Crystal  Space group  Case  Theory  Result  expt.
orthorhombic ordered In0.75Ga0.25As  Pmmm  at 3 GPa  PBEsol  density of states within about 0.2 eV of the Fermi level 0.396 states/eV per atom  -
wurtzite InP  P63mc  -  LDA  volume 24.8 Å³ per atom  InP (F-43m): volume 25.03 Å³/atom (diffraction)
monoclinic Cu4AgCo  Pm  -  PBE  density of states within about 0.2 eV of the Fermi level 0.576 states/eV per atom; spin polarisation near the Fermi level -49.16 %; largest spin moment on one atom 1.428 μB  -
MgSnO2  P21/m  -  MACE-MPA-0 (machine-learned potential)  volume 16.6 Å³ per atom  -